Within SevenNet-l3i5 (machine-learned potential), Mo2Ru (space group Fm-3m, no. 225) is found to have an energy of formation of 0.74 eV per atom.
CsKBrI (space group P4mm, no. 99) was studied in GGA-PBEsol, where its lowest optical phonon at the zone centre (negative if imaginary) equals 24.14 cm⁻¹, its mean electronic relative permittivity equals 2.724, its long-wavelength refractive index (mean over directions) equals 1.651 and its birefringence (extraordinary less ordinary index) equals -0.008.
Within r²SCAN, lithium metathioborate (space group P3m1, no. 156) (-1% axial strain in the [0001] direction) (remark: doubtful: the k-points may have missed a band edge, or a crossing of bands) is found to have a calculated band gap of 1.03 eV.
Within GGA-PBE, WCrB8 (space group C2/m) is found to have an energy of formation of -0.19 eV per atom.
Within CHGNet 0.3.0 (machine-learned potential), TiSO5 (space group Pnma, no. 62) (+1% axial strain in the [010] direction) is found to have a volume of 14.1 Å³ per atom. In the lab, unstrained TiSO5 (Pnma) shows a volume of 12.95 Å³/atom (298 K, diffraction).
ordered Sn0.1Si0.4Ge0.5 (space group Cm, no. 8) ((010)-plane biaxial strain: +3.6%) was studied in GGA-PBE, where its volume equals 24.8 Å³ per atom.
Within GGA-PBEsol, tetragonal germanium oxide (ε = -3.6% along [001], all other strain components zero) is found to have a lowest optical phonon at the zone centre (negative if imaginary) of 126.2 cm⁻¹, a mean electronic relative permittivity of 4.155, a long-wavelength refractive index (mean over directions) of 2.038 and a birefringence (extraordinary less ordinary index) of 0.049. Measurements on unstrained GeO2 (P42/mnm) find an electronic permittivity of 4.4 (along c). Measurements on unstrained GeO2 (hexagonal, P3121) find a size of the birefringence of 0.04. Measurements on unstrained GeO2 (tetragonal, rutile, P42/mnm) find a refractive index of 2.05.
Lu3Ni8Al (space group P63/mmc, no. 194) was studied in GGA-PBE, where its largest spin moment on one atom equals 0.000 μB.
Within BLYP, Cu2ScN2I (space group I-4m2, no. 119) is found to have an energy of formation of -0.40 eV per atom.
SrBi2Ta2O9 (space group I4/mmm) (-3% biaxial strain in the (001) plane) was studied in PET-OMAD-S (machine-learned potential), where its energy relative to the unstrained cell equals 27.63 meV/atom and its mean in-plane stress, positive in tension equals -11.31 GPa.
rhombohedral Al4C3 (space group R-3m) was studied in HSE06, where its calculated band gap equals 2.16 eV. As measured, it has a band gap of 3.0 eV (approximate value).
BaSrZrTiO6 (space group Pmmm) (at 4 GPa) was studied in PET-OMat-S (machine-learned potential), where its volume equals 13.4 Å³ per atom.
SnCSe4 (space group C2/m, no. 12) was studied in r²SCAN+SOC, where its density of states within about 0.4 eV of the Fermi level equals 0.349 states/eV per atom.
Within MACE-MPA-0 (machine-learned potential), K5Sr2As3 (space group I4/mmm, no. 139) is found to have a lowest optical phonon at the zone centre (negative if imaginary) of 39.25 cm⁻¹.
ordered InP0.2As0.8 (space group I-4m2, no. 119) was studied in LAK, where its volume equals 29.3 Å³ per atom.
FePt2Ni9 (space group Cmmm) was studied in LAK, where its net moment equals 0.95 μB per atom.
Within LDA+U, scheelite-type yttrium orthoarsenate is found to have a calculated band gap of 3.82 eV.
Within LDA, Cd4AlVO8 (space group P2/m) (on the lattice of Zn4AlVO8) is found to have a calculated band gap of 0.62 eV.
Ba2ZrPbO6 (space group P4/mmm) was studied in MACE-MPA-0 (machine-learned potential), where its shear modulus (Hill average) equals 67.10 GPa, its Young's modulus (Hill average) equals 170.7 GPa, its elastic constant C11 equals 213.8 GPa, its elastic constant C12 equals 89.29 GPa, its elastic constant C13 equals 70.44 GPa and its elastic constant C33 equals 232.7 GPa.
O3-type NaCrS2 (space group R-3m) was studied in PET-OMat-S (machine-learned potential), where its volume equals 18.1 Å³ per atom. Experiment gives it a volume of 17.67 Å³/atom (4 K, diffraction).
Cs2RbCrF7 (space group Cmmm, no. 65) was studied in PBE+U, where its energy of formation equals -2.97 eV per atom.
Within GGA-PBEsol, vacancy-ordered double perovskite rubidium hexachlorostannate(IV) (space group Fm-3m, no. 225) (-3% axial strain in the [110] direction) (remark: doubtful) is found to have a hole mass (harmonic mean over directions) of 1.346 m_e.
W2MoSi6 (space group C222) was studied in AM05, where its volume equals 13.2 Å³ per atom.
Within PBEsol0, BaNaAgSnSe4 (space group C2, no. 5) (P = 2 GPa) is found to have a calculated band gap of 2.19 eV.
antifluorite Li2S (space group Fm-3m) (+3.6% biaxial strain in the (110) plane) was studied in revPBE+D3(BJ), where its volume equals 14.7 Å³ per atom. In experiments on unstrained Li2S (Fm-3m), the volume is 15.62 Å³/atom (diffraction).
Within r²SCAN+SOC, LaTiAl4 (space group P6/mmm, no. 191) (ε = +4.5% along [11-20], all other strain components zero) is found to have a density of states within about 0.2 eV of the Fermi level of 0.654 states/eV per atom, an energy relative to the unstrained cell of 19.91 meV/atom and a uniaxial stress, positive in tension of 6.641 GPa.
NaFeN (space group P63mc, no. 186) ((10-10)-plane biaxial strain: -0.5%) was studied in GGA-PBEsol, where its volume equals 12.4 Å³ per atom.
CaSnMoO6 (space group P312, no. 149) was studied in GGA-PBE (remark: doubtful), where its hole mass (harmonic mean over directions) equals 4.830 m_e.
Ag2Co2AlGaO6 (space group Pmm2, no. 25) ((001)-plane biaxial strain: +1.2%) was studied in CHGNet 0.3.0 (machine-learned potential) (remark: not the ground state; doubtful: it relaxed to a cell whose proportions differ from the given one's by over 8%), where its volume equals 12.2 Å³ per atom.
Within HSE06, Sc3AlN4 (space group P4/mmm) is found to have a calculated band gap of 1.08 eV.
ordered Cd0.75Zn0.25O (space group C2/m, no. 12) was studied in r²SCAN (remark: doubtful: it includes the strain energy of another functional's geometry), where its energy of formation equals -1.28 eV per atom.
Within MS2, Pb2ZrRuO6 (space group Amm2) is found to have a density of states within about 0.2 eV of the Fermi level of 0.204 states/eV per atom, a spin polarisation near the Fermi level of -86.62 % and a largest spin moment on one atom of 1.354 μB.